Calculated properties

Calculations on SrGa4Se7 (Pc) (temperature: 300) with derived from AMSET without the carriers' screening of phonons (r2SCAN's bands fitted to HSE06's, with spin-orbit coupling), and from the phonons' Boltzmann equation (r2SCAN+rVV10) yield a peak figure of merit with holes at 900 K for the lattice scaled from 300 K of 0.442.
Calculations on ErCsSiS₄ (P2₁2₁2₁, orthorhombic) with HSEsol yield a volume of 25.9 Å³/atom. As measured, ErCsSiS4 (P212121) has a volume of 26.51 Å³/atom (diffraction).
With hybrid DFT (HSE06), we obtain for MgLiNaCl₄ (Imma, orthorhombic) an energy of formation of -1.95 eV/atom.
Calculations on Sr₂MnO₆H₆ (P2₁/c, monoclinic) with r2SCAN+U yield an energy of formation of -1.86 eV/atom.
With r2SCAN+rVV10, we obtain for Zn2TeS (R3m) an energy of formation of -0.67 eV/atom.
Calculations on Zr₂SiN (P6₃/mmc, hexagonal) with DFT (r2SCAN) yield an energy of formation of -1.24 eV/atom.
Calculations on Pd₇Mn (Fm3̄m, cubic) with DFT (r2SCAN) yield a largest atomic moment of 4.27 μB, a magnetisation of 0.63 T, a size of the spin polarisation at Fermi level of 56 % and a lead of parallel spins over the best other order of 24 meV per magnetic atom.
Calculations on ZnAg₂GeTe₄ (I4̄, tetragonal) with HSE06+D3 yield a net moment of 0.00 μB/atom.
With DFT (r2SCAN), we obtain for the (001) surface of Ca3SiO (Pnma) an ionization energy of 1.93 eV.
With r2SCAN+D4, we obtain for Sb4S3 (R-3m) a net moment of 0.00 μB/atom.
With Meep, on r2SCAN+rVV10, we obtain for Y₅SbSe₄ (Immm, orthorhombic) a wire-grid extinction ratio at 365 nm of 11.6 dB and a wire-grid transmittance at 365 nm of 71 %.
Calculations on Be₂CaP₂ (P3̄m1, trigonal) with HSE06 with spin-orbit coupling where it matters, at 300 K yield a density-of-states mass of the holes in HSE06 of 0.44 mₑ.
Calculations on AlLa₂Te (C2/m, monoclinic) with DFT (r2SCAN) yield an energy of formation of -0.96 eV/atom.
With Meep, on r2SCAN, we obtain for InAuMg (P6̄2m, hexagonal) a wire-grid extinction ratio at 193 nm of 4.2 dB and a wire-grid transmittance at 193 nm of 20 %.
Calculations on wurtzite-stannite SnHgAg₂S₄ with r2SCAN+rVV10 yield a shear modulus of 12 GPa and a Young's modulus of 34 GPa.
Calculations on CdInPS (R3m) with hybrid DFT (HSE06) yield a calculated band gap of 1.53 eV.
With the Bethe-Salpeter equation (on r2SCAN's bands, from G0W0's gap), we obtain for cubic AlLiK₂F₆ (Fm3̄m, cubic) a calculated photon energy of the first bright exciton (counted from G0W0's gap) of 11.83 eV.
With r2SCAN+rVV10, we obtain for Cd3ZnS4 (I-42m) a bulk modulus of 67 GPa.
With HSEsol, we obtain for Al5As3S3 (Pmm2) a calculated band gap of 2.17 eV.
Calculations on BiSr₄NTe (P4/nmm, tetragonal) (temperature: 600, bands: hse06, carriers: holes, doping: 19) with strained cells' stresses (r2SCAN+rVV10) yield a longitudinal modulus, as AMSET was given it of 73 GPa.
With DFT (r2SCAN), we obtain for LaCoN3 (P21/c) a volume of 15.2 Å³/atom.
Calculations on phosphorus oxynitride (Cc, monoclinic) with hybrid DFT (HSE06) yield a calculated least direct gap of 7.36 eV.
Calculations on Ga₅GeAs₃Te (P1, triclinic) with r2SCAN+rVV10 yield a lattice thermal conductivity in its best direction at 300 K by the Boltzmann equation in r2SCAN of 16.49 W/(m K).
With r2SCAN+D4, we obtain for Ge2SiAs3 (C2/m) a volume of 23.6 Å³/atom.
With DFT (r2SCAN), we obtain for SnIr₃La₆ (I4/mcm, tetragonal) a shear modulus of 17 GPa and a Young's modulus of 47 GPa.
Calculations on pyroxene-type GaBiO₃ (gap: own) with r2SCAN, with independent particles yield a highest principal long-wave refractive index of 2.26 and an energy of the single oscillator that stands for its dispersion of 6.6 eV.
Calculations on HgGeS (Pmmn, orthorhombic) with r2SCAN+rVV10 yield a shear modulus of 9 GPa and a Young's modulus of 25 GPa.
Calculations on MgSc₂Ge₂ (P4/mbm, tetragonal) with phonons alone in r2SCAN, at 300 K yield a mean free path of electrons at 300 K in r2SCAN, with any correction for spin-orbit coupling of 10.4 nm and a phonon-limited resistivity at 300 K in r2SCAN, with any correction for spin-orbit coupling of 30.27 μΩ cm.
Calculations on Ca₄Sr₈Ba (I4/m, tetragonal) with DFT (PBEsol) yield a shear modulus of 7 GPa and a Young's modulus of 17 GPa.
With DFT (r2SCAN), we obtain for TaPbS₂ (P6₃/mmc, hexagonal) a calculated band gap of 0.00 eV. In the lab, it shows a band gap of 0 eV (a metal, no gap).
With DFT (r2SCAN), we obtain for InHf₅ (P4/mmm, tetragonal) a net moment of 0.00 μB/atom.
Calculations on Sn₂Cu₂La₃ (Immm, orthorhombic) with r2SCAN+rVV10, with independent particles yield a film's extinction coefficient k at 248 nm of 2.23 and a film's refractive index n at 248 nm of 2.00.